Calculated properties

- Na$_2$ZnMnCl$_6$ (No. 146): PBEsol maximum local spin moment 4.392 μ_B, MAE (positive for easy axis) -0.001 meV/atom, MAE density (easy axis if positive) -0.009 MJ/m³, μ$_{orb}$ of the most magnetic element 0.003 μ_B
- Co$_2$CrS$_4$ (No. 121): HSE06 (remark: doubtful) maximum local spin moment 2.283 μ_B
- CuMoO$_4$ (No. 63): TASK maximum local spin moment 0.690 μ_B
- MnZnF$_4$ (No. 2): HSE06 (remark: not the ground state) maximum local spin moment 4.453 μ_B, energy difference ΔE with respect to the Pnc2 ordered configuration 1.148 meV/atom
- ordered AmOBr$_{0.5}$Cl$_{0.5}$ (No. 99), +1% isotropic strain within the (100) plane: r²SCAN maximum local spin moment 6.020 μ_B
- KCdCrBr6 (P312), +1% biaxial strain in the (0001) plane, other dimensions held: HLE17 maximum local spin moment 3.365 μ_B
- BaVF$_6$ (No. 166): PBEsol maximum local spin moment 0.946 μ_B
- RuAgF$_6$ (No. 148): HSE06 maximum local spin moment 2.269 μ_B
- KCuPS$_4$ (No. 82): r²SCAN maximum local spin moment 0.341 μ_B
- MnBO$_3$ (No. 167): r2SCAN+SOC maximum local spin moment 3.872 μ_B, maximum absolute site-resolved orbital moment m$_{orb}$ 0.014 μ_B
- C$_8$H$_{28}$F$_6$N$_2$O$_4$V$_2$ (No. 2), P = 2 GPa: rVV10 maximum local spin moment 0.747 μ_B
- Ba$_2$MnGa$_2$O$_6$ (No. 166), P = 5 GPa: HSE06 maximum local spin moment 3.073 μ_B
- MnNiGe (No. 194), 90° spiral magnetic order: WC maximum local spin moment 2.819 μ_B
- BaCaMnO4 (I4mm), +0.5% uniaxial strain along [001]: r²SCAN maximum local spin moment 2.562 μ_B
- Pu2SOF2 (P-4m2), P-4m2 order with 67% unlike pairs: r²SCAN maximum local spin moment 4.571 μ_B, energy difference ΔE with respect to the P$\bar{4}$m2 arrangement having 33% dissimilar-atom pairs -153.8 meV/atom
- BaSrMnZn₂As₂O₂ (I4mm, no. 107), +1% biaxial strain in the (001) plane: BEEF-vdW maximum local spin moment 4.260 μ_B
- Ag2FeSiS4 (Pc), spins up-down-up-down: HSE06 maximum local spin moment 3.454 μ_B
- CaCePd₂As₂ (Pmma, orthorhombic), -2.4% uniaxial strain along [001]: PBEsol maximum local spin moment 0.265 μ_B, E$_{strained}$ − E$_{unstrained}$ 4.469 meV/atom, σ (uniaxial, tension positive) -2.826 GPa
- PdNiF$_6$ (No. 148), AFM ↑↓↑↓: LDA maximum local spin moment 1.476 μ_B, energy measured from the state obtained with initially parallel spins 5.080 meV per Ni atom
- CsMnCoCl6 (P312): HSE06 maximum local spin moment 4.614 μ_B
- CsVAs2O7 (C2): HSE06 maximum local spin moment 1.860 μ_B
- MnAs2O6 (P-31m), spins up-up-down: PBEsol+SOC maximum local spin moment 4.481 μ_B, maximum absolute site-resolved orbital moment m$_{orb}$ 0.001 μ_B, energy relative to the solution from a ferromagnetic initial guess -13.01 meV per Mn atom
- Cu$_2$GaMnSe$_4$ (No. 42): HSE06 maximum local spin moment 4.315 μ_B
- RbNiF$_3$ (No. 221), same cell size and shape as KNiF$_3$: r²SCAN maximum local spin moment 1.699 μ_B
- TbPtP (No. 216): r²SCAN maximum local spin moment 5.882 μ_B, ν$_{VRH}$ 0.472
- BaRuSbO6 (P312): MS-B86bl maximum local spin moment 1.986 μ_B, median optical excitation energy 6.075 eV
- Sr2La2NiW2O12 (R-3m), at 20 GPa: BLYP maximum local spin moment 1.512 μ_B; vs observed: Sr2La2NiW2O12 (R-3) at ambient pressure: ordered moment 1.84 μB (for Ni, 1.7 K, neutron powder diffraction)
- RbSmO$_2$ (No. 166), +0.75% uniaxial strain parallel to [0001]: HSE06 maximum local spin moment 5.004 μ_B
- MoAgCl$_6$ (No. 148), +2% [1$\bar{1}$00] uniaxial strain, lateral dimensions fixed: HSE06 maximum local spin moment 0.783 μ_B
- LuCoF$_5$ (No. 15): SOGGA maximum local spin moment 2.688 μ_B
- C12H24MnN6O2S4 (P21/c): HSE06+D3(BJ) maximum local spin moment 4.566 μ_B
- MnIn$_2$S$_2$Se$_2$ (No. 5), moments aligned in the same direction: PBEsol maximum local spin moment 4.149 μ_B